Simulation summary

RbK4CuSb2(11-20) surface in R-3m, 11.8 Å film; r²SCAN+D4; surface formation energy: 0.36 J m⁻²
Nb3S4 in P63/m, V substituting for Nb, 1 in 12; PET-MAD-S 1.6 (machine-learned potential); substitution energy E_sub: 0.51 eV
Hg3Zn2Se2Te3 in Cm; HSEsol; theoretical minimum direct band gap: 0.348 eV
Ag3Cu2 in I4/mmm; MEAM (force field) (remark: without LO-TO splitting); highest Γ-point phonon frequency: 207 cm-1
NbIrZn in P-62m, Mg substituting for Zn, 1 in 9; DFT (PBEsol); substitution energy E_sub: 0.48 eV
Hf4C3Ge in P63/mmc, neutral Hf vacancy (6-fold site), 48-atom cell; DFT (PBEsol); density of states within about 0.4 eV of the Fermi energy: 0.231 states/eV per atom
InGa3N2Sb2 in R3m, neutral Sb-on-In antisite defect, 32-atom cell; DFT (r2SCAN); average outward displacement of the defect's nearest neighbors: 0.042 Å; maximum displacement of a host atom from its unrelaxed position: 0.313 Å
Ag3In5Sn in Cm, neutral Ag-on-In antisite defect (site 3 of 5), 27-atom cell; SCAN+rVV10; density of states within about 0.4 eV of the Fermi energy: 0.376 states/eV per atom
Sr4IrO6 in R-3c, Se substituting for O, 1 in 24; DFT (PBEsol); net μ_spin per cell: 4 μB; maximum local spin moment: 0.536 μB
Si4C3Ge in Pmc21, neutral Ge vacancy, 32-atom cell, from the pure elements; LDA+SOC (remark: doubtful: it includes the strain energy of another functional's geometry); ΔEf: 2.84 eV
RuAg2O2F4 in C2/m; DFT-LDA; electron effective mass m*: 3.08 m0
Hf2Ru6B in Fm-3m, C substituting for B, 1 in 4; DFT (r2SCAN); density of states within about 0.4 eV of the Fermi energy: 1.016 states/eV per atom
potassium hexabromoiridate(IV) in C2/m; DFT (r2SCAN); unit cell dimension a: 12.32 Å; lattice constant b: 7.384 Å; unit cell dimension c: 7.557 Å; ρ: 4.539 g/cm3; mean nearest-neighbor separation: 2.681 Å; β (conventional cell): 127.1 deg
BaAgF6 in C2/m; DFT-LDA (remark: doubtful); density of states within about 0.2 eV of the Fermi energy: 0.577 states/eV per atom
CaZnSn in P63mc, (10-10) surface, 12.0 Å film; DFT (PBEsol); theoretical energy gap: 0.00 eV
Co2Ni in I4/mmm, (110) surface, 5.2 Å film; DFT (PBEsol); surface formation energy: 2.90 J m⁻²
MnFeCu2Te4 in P-42m; AM05 (remark: not the ground state; doubtful: it includes the strain energy of another functional's geometry); energy relative to the composition-weighted average of MnCu3Te4 and MnFe3Te4 in their P-43m forms: -14.54 meV/atom
In2Ga2P3As in Pm; DFT (r2SCAN); unit cell dimension a: 7.023 Å; lattice constant b: 4.046 Å; unit cell dimension c: 13.47 Å
MnOF2(010) surface in P21/c, 12.3 Å film; DFT (r2SCAN); maximum local spin moment: 4.031 μB
magnesium metasilicate post-perovskite in Cmcm, Se substituting for Mg, 8.33% Se; HISS; theoretical largest spacing between adjacent energy levels near the Fermi level: 3.860 eV; theoretical HOMO-LUMO energy gap ΔEHL: 3.542 eV; vs observed: undoped MgSiO3 (enstatite, Pbca): band gap 8.8 eV (300 K, normal-incidence specular reflectance)
Ba2Pd4ZnAs3 in P-4m2, Au substituting for Pd (site 2 of 3), 1 in 16; DFT (r2SCAN); substitution energy E_sub: 0.44 eV
NiCu2Zn3 in P-3m1, Ag substituting for Cu (site 3 of 3), 1 in 12; PET-OMAD-S (machine-learned potential); substitution energy E_sub: 0.32 eV
La2TiRh4Si3 in C222, Zn substituting for Si (4-fold site), 1 in 9; r²SCAN+SOC; density of states within about 0.4 eV of the Fermi energy: 0.665 states/eV per atom
WCu4Al3(110) surface in P4/mmm, 7.8 Å film; hybrid DFT (HSE06) (remark: doubtful); WF: 4.46 eV
Hf5Si3 in P63/mcm; r²SCAN+rVV10; density of states within about 0.4 eV of the Fermi energy: 0.447 states/eV per atom
CsCdZn3As3 in Pmm2, neutral Zn vacancy (site 3 of 3), 32-atom cell, from the pure elements; TM (remark: doubtful: it includes the strain energy of another functional's geometry); ΔEf: 1.23 eV
NaClF2(10-10) surface in R-3m, 5.4 Å film; DFT (PBEsol); surface formation energy: 0.30 J m⁻²
ZnSiO3 in Ibam; DFT (r2SCAN) (remark: doubtful: the cells may differ in a second way, such as a distortion that only some of them made, so their differences needn't come from the stated change); mean atomic volume: 14.0 A^3/atom; vs observed: ZnSiO3 (C2/c): volume 11.05 Å³/atom (diffraction)
GeGa4Se7 in Pc, neutral vacancy on the Ge sublattice, 48-atom cell, from the pure elements; DFT (PBEsol) (remark: doubtful); ΔEf: 1.99 eV
BiGaO3 in Cm; DFT (PBEsol); electron effective mass m*: 0.37 m0
Ag4Cu in C2/m, neutral vacancy on the Ag sublattice, 30-atom cell; DFT (PBEsol) (remark: doubtful: it relaxed to a cell whose proportions differ from the given one's by over 8%); density of states within about 0.4 eV of the Fermi energy: 0.272 states/eV per atom
SrGaF5 in C2/c, O substituting for F (site 3 of 3), 1 in 20; hybrid DFT (HSE06); theoretical HOMO-LUMO energy gap ΔEHL: 3.841 eV; net μ_spin per cell: 1 μB; maximum local spin moment: 0.832 μB